Q: What does LDA give for AgCu$_5$Sn$_2$ (No. 6) (+1% equibiaxial strain in (001), other strain components zero)?
A: The average nearest-neighbor distance ⟨d$_{NN}$⟩ is 2.606 angstrom, the minimum first-shell distance around Sn is 2.672 angstrom and the longest Sn–neighbour distance in the first coordination sphere is 2.958 angstrom.

Q: What does PET-OMat-S (machine-learned potential) give for HfCoPt2Si4 (Pm)?
A: The average volume per atom is 14.9 A^3/atom.

Task: estimate the PBE+D3(BJ) result for PbSnAs2 (R3m).
Answer: average volume per atom 33.6 A^3/atom

Task: estimate the LDA result for an ultrathin sheet of NiFePBr.
Answer: electronic density of states near the Fermi level (within about 0.2 eV) 0.612 states/eV per atom

Q: What does GGA-PBEsol give for YAlN$_2$ (No. 156)?
A: The average volume per atom is 14.0 A^3/atom.

Q: What does GGA-PBE give for Mn3PtRu2Sb3 (P3m1)?
A: The magnetic moment is 0.99 μB/atom.

Task: estimate the BLYP result for an ultrathin sheet of Si$_3$H (strained +1% along both in-plane axes).
Answer: E(ε) − E(0) 1.782 meV atom⁻¹ and average in-plane stress (tensile positive) 1.910 N/m

Q: What does PET-OMat-S (machine-learned potential) give for KNbO$_3$ (No. 38)?
A: The average volume per atom is 13.7 A^3/atom.
Measurements on it find a volume of 12.94 Å³/atom (diffraction).

Q: What does r²SCAN give for ScBiAl$_2$O$_6$ (No. 146) (+3% biaxial strain parallel to (0001))?
A: The effective mass of electrons is 0.61 m_e.

Task: estimate the r²SCAN result for TaNbN2 (Cm) (-3% biaxial strain in the (010) plane).
Answer: longest Nb–neighbour distance in the first coordination sphere 2.181 angstrom and relative change in the (010) interplanar spacing 3.903 %

Q: What does HSE06@PBE give for Ge$_3$Hf$_3$N$_8$ (No. 174) (-1% biaxial strain parallel to (0001))?
A: The calculated band-gap energy is 2.88 eV.

Q: What does GGA-PBEsol give for Ta$_2$WRu (No. 123)?
A: The calculated band-gap energy is 0.00 eV.

Task: estimate the GGA-PBE result for HfZrN$_2$ (No. 8).
Answer: heat of formation -1.77 eV atom⁻¹

Task: estimate the HSE result for HfTi2VS8 (Pmmm).
Answer: max. atomic spin moment m$_s$ 1.433 μB

Task: estimate the GGA-PBEsol result for BaHfZn$_2$ (No. 123).
Answer: Debye temperature from elastic wave velocities 223.2 K

Task: estimate the r²SCAN result for half-Heusler ScPtSb.
Answer: hole eff. mass (directional harmonic avg.) 0.215 m_e